Simulation summary

Task: estimate the HISS result for HfTaSeTe3 in Pm (-2% biaxial strain in the (001) plane).
Answer: calculated band-gap energy 0.00 eV

Task: estimate the DFT-PBEsol result for K2Ti4O9 in C2/m (+2.4% uniaxial strain along [010], other dimensions held).
Answer: calculated band-gap energy 3.09 eV
As measured, unstrained K2Ti4O9 (C2/m) has a band gap of 3.54 eV (optical absorption edge).

Q: What does DFT-HSE06 give for SnS in No. 11?
A: The calculated band-gap energy is 0.77 eV.
Experimentally, SnS (orthorhombic, Pnma) has a band gap of 1.08 eV.

Task: estimate the r²SCAN-L result for Hf₃W₂C₅ in No. 166.
Answer: calculated band-gap energy 0.00 eV